Calculated properties

crystal	symmetry	system	method	volume per atom [Å3/atom]	measured
HfN3TiV	P3m1	-	PBEsol	10	-
BaSnHf2O6	Pmm2	+0.8% biaxial strain in the (001) plane	MACE-MPA-0 (machine-learned potential)	15	-
Hf2S2SeTe	P3m1	-	PBE+D3(BJ)	24	-
Al6NbW	P4/mmm	-	PBEsol	15	-
Hf2S8TiZr	I-42m	-	SevenNet-l3i5+D3(BJ) (machine-learned potential)	20	-
CdEu2Zn	P4/mmm	external pressure of 1 GPa	PET-OMat-S (machine-learned potential)	28	-
AlGaO3	R32	(10-10) biaxial strain, ε = -3.6%	PBE	9	-
K2SnCl6	P21/c	-	r2SCAN	28	K2SnCl6 (P4/mnc): volume = 27.61 Å³/atom (diffraction)
CuMnO2	P4/mmm	external pressure of 4.5 GPa	PBE	10	CuMnO2 (C2/m) at ambient pressure: volume = 11.38 Å³/atom (diffraction)
Mg2AsI	P3m1	-2.25% biaxial strain in the (10-10) plane	PBE	26	-
L21 AlNbRu2	-	-	BLYP	15	volume = 14.43 Å³/atom (diffraction)
GeN8Si2Sn3	Pm	(100) biaxial strain, ε = +1%	MACE-MPA-0 (machine-learned potential)	14	-
L12 Co3Nb	-	-	PET-OMAD-S (machine-learned potential)	12	-
S2Se2TaW	P3m1	external pressure of 6 GPa	LDA	17	-
MoO9Se2	Cmmm	external pressure of 9 GPa	PBEsol	12	-
Ag4Cu5SbSn2	Cm	(001) biaxial strain, ε = -4.5%	PBEsol	16	-
In3Ni2	P-3m1	external pressure of 16 GPa	PET-OMAD-S (machine-learned potential)	15	In3Ni2 (P-3m1) at ambient pressure: volume = 17.65 Å³/atom (diffraction)
Ge4Mo3Si4V	Imm2	-	MACE-MPA-0 (machine-learned potential)	14	-
Au5Cl4H	I4/mmm	-	r²SCAN+D3(BJ)	24	-
BLaZn3	Pm-3m	external pressure of 4 GPa	PET-OMat-S (machine-learned potential)	17	-
AlAs4In3	Cm	under uniaxial strain of -2% in the [100] direction	PET-MAD-S 1.6+D3(BJ) (machine-learned potential)	26	-
AlGaN2	P3m1	-	PBEsol	11	-
anatase hafnium oxide	I41/amd	-	PET-OMAD-S (machine-learned potential)	14	HfO2 (P21/c): volume = 11.53 Å³/atom (diffraction)
GeSi5TiW2	I4mm	(001) biaxial strain, ε = +3%	PBEsol	14	-